First-principles data

tetragonal ordered Cs0.6Rb0.4Br0.4I0.6 (I4/mmm), +2.4% uniaxial deformation along [001], cell otherwise fixed / DFT-PBEsol / hole effective mass (harmonic mean over directions) 1.087 m₀ / total energy per atom referenced to zero strain 1.982 meV per atom / axial stress under uniaxial loading (tensile positive) 0.529 GPa
trigonal MoSTe (P-3m1), +0.8% (0001) biaxial strain / SevenNet-l3i5+D3(BJ) (machine-learned potential) / total energy per atom referenced to zero strain 1.250 meV per atom / average of the two in-plane principal stresses (tension taken as positive) 1.178 GPa
tetragonal FeCo6Pt7 (P4/mmm), -1% (001) biaxial strain / EAM (force field) / total energy per atom referenced to zero strain 1.365 meV per atom / average of the two in-plane principal stresses (tension taken as positive) -1.740 GPa
Hg6S2Se3Te (P3m1) / Stillinger-Weber (force field) / frequency of the lowest Γ-point optical mode (negative values denote imaginary frequencies) 21.80 cm-1
trigonal ordered HfS0.5SeTe0.5 (P3m1), pressure: 1.5 GPa / optB86b-vdW / mean density of states in a window of roughly ±0.2 eV centred on E_F 0.210 states/eV per atom
monoclinic SnMoCl4 (P2/m) / MACE-MPA-0 (machine-learned potential) (remark: doubtful: it includes the strain energy of another functional's geometry) / ΔH_f -0.7 eV/atom
CuPt-ordered GaAlAs2 (R3m), -1.5% uniaxial strain along [0001] / DFT-PBEsol / total energy per atom referenced to zero strain 2.053 meV per atom / axial stress under uniaxial loading (tensile positive) -1.892 GPa
orthorhombic GeSi2O6 (C222) / DFT-PBE (remark: doubtful: it includes the strain energy of another functional's geometry) / ΔH_f -2.3 eV/atom
tetragonal CdGa2GeN4 (I-4) / SevenNet-l3i5 (machine-learned potential) / mean atomic volume 13 Å^3/atom
trigonal PbSb2O6 (P-31m) / DFT-PBEsol / average ε_∞ 4.584 / long-wavelength refractive index n_∞ averaged over polarisation directions 2.141 / signed birefringence (n_ε − n_ω) -0.058 [experiment: refractive index 1.92 (at 589 nm, along c, immersion in Cargille liquids)]
trigonal PdWS3Se (P3m1), pressure: 3 GPa / DFT-PBE / mean density of states in a window of roughly ±0.2 eV centred on E_F 0.292 states/eV per atom
tetragonal PbCdPF (P4/nmm) / r²SCAN+rVV10+SOC (remark: without LO-TO splitting) / highest phonon wavenumber at q = 0 (without LO–TO splitting) 296 cm-1